{"formula": "Rb2TlCl3", "sg": "P-3m1", "xc": "hybrid DFT (HSE06)", "computed band gap Eg [eV]": 5.03}
{"formula": "Cs2PoF6", "sg": "P-3m1", "xc": "hybrid DFT (HSE06)", "computed band gap Eg [eV]": 6.02}
{"formula": "LuY2ScCl6", "sg": "Cm", "xc": "hybrid DFT (HSE06)", "computed band gap Eg [eV]": 1.29}
{"formula": "TbCdBiTe", "sg": "P3m1", "xc": "DFT (r2SCAN)", "remark": "4f levels left out", "computed band gap Eg [eV]": 0.71}
{"formula": "GaTeBr3Cl4", "sg": "P213", "xc": "r2SCAN+D4", "computed band gap Eg [eV]": 3.16}
{"formula": "Zr2SnO6", "sg": "C2/m", "xc": "DD-r2SCANH with spin-orbit coupling", "computed band gap Eg [eV]": 5.21}
{"formula": "SrZnAl2Si", "sg": "I4mm", "xc": "DFT (r2SCAN)", "computed band gap Eg [eV]": 0.00}
{"formula": "In2ZrBr6", "sg": "Fm-3m", "xc": "hybrid DFT (HSE06)", "computed band gap Eg [eV]": 3.46}
{"formula": "AuScO2", "sg": "R-3m", "xc": "GW (G0W0@r2SCAN)", "computed band gap Eg [eV]": 3.36}
{"formula": "BaPbHf2O6", "sg": "Fm-3m", "xc": "hybrid DFT (HSE06)", "computed band gap Eg [eV]": 4.40}
{"formula": "BaHg2Bi2", "sg": "R-3m", "xc": "r2SCAN+rVV10", "computed band gap Eg [eV]": 0.00}
{"formula": "Be7Al2S10", "sg": "C2", "xc": "GW (G0W0@r2SCAN)", "computed band gap Eg [eV]": 3.85}
{"formula": "Cu3ScCl6", "sg": "R-3", "xc": "DFT (r2SCAN)", "computed band gap Eg [eV]": 2.18}
{"formula": "ordered CaI0.75Cl1.25", "sg": "R3", "xc": "G0W0 with spin-orbit coupling", "computed band gap Eg [eV]": 6.60}
{"formula": "matlockite-type SrBrF", "xc": "DFT (r2SCAN)", "computed band gap Eg [eV]": 5.85}
{"formula": "Hg2AlPSe2", "sg": "Imm2", "xc": "hybrid DFT (HSE06)", "computed band gap Eg [eV]": 1.06}
{"formula": "RbSb(PF6)F3", "sg": "R3m", "xc": "hybrid DFT (HSE06)", "computed band gap Eg [eV]": 7.31}
{"formula": "Cs2Rb3AgSb2", "sg": "R3m", "xc": "r2SCAN+rVV10", "computed band gap Eg [eV]": 1.36}
{"formula": "LiO2", "sg": "C2/m", "xc": "optB86b-vdW", "computed band gap Eg [eV]": 0.42}
{"formula": "MnGe3Te4", "sg": "P3m1", "xc": "hybrid DFT (HSE06)", "computed band gap Eg [eV]": 0.58}
{"formula": "Hg3SiS2F6", "sg": "P-3m1", "xc": "vdW-DF-cx", "computed band gap Eg [eV]": 2.96}
{"formula": "Li2SrTe2", "sg": "P-3m1", "xc": "hybrid DFT (HSE06)", "computed band gap Eg [eV]": 3.16}
{"formula": "orthorhombic LiGaS2", "measured": "band gap = 3.93 eV (300 K, optical absorption)", "xc": "hybrid DFT (HSE06)", "computed band gap Eg [eV]": 4.25}
{"formula": "MgZnGa4N4", "sg": "P-3m1", "xc": "hybrid DFT (HSE06)", "computed band gap Eg [eV]": 2.42}
{"formula": "Mo2TcAl2Si4", "sg": "C222", "xc": "DFT (PBEsol)", "computed band gap Eg [eV]": 0.00}
{"formula": "AgAsSe2", "sg": "R-3m", "measured": "AgAsSe2 (rocksalt (B1), Fm-3m): band gap = 0.9 eV", "xc": "hybrid DFT (HSE06)", "computed band gap Eg [eV]": 0.39}
{"formula": "Na3SbS3", "sg": "R3c", "xc": "r2SCAN+rVV10", "computed band gap Eg [eV]": 2.80}
{"formula": "KCrSbO6", "sg": "P2/c", "xc": "hybrid DFT (HSE06)", "computed band gap Eg [eV]": 3.37}
{"formula": "Hg3Sb2OF6", "sg": "C2", "xc": "hybrid DFT (HSE06)", "computed band gap Eg [eV]": 3.04}
{"formula": "Na2(NO2)(NO3)", "sg": "P1", "xc": "hybrid DFT (HSE06)", "computed band gap Eg [eV]": 4.46}
{"formula": "Ag2InS2I", "sg": "Cmc21", "xc": "r2SCAN+rVV10", "computed band gap Eg [eV]": 0.71}
{"formula": "SrPt3P", "sg": "P4/nmm", "measured": "band gap = 0 eV (a metal, no gap)", "xc": "r2SCAN+rVV10", "computed band gap Eg [eV]": 0.00}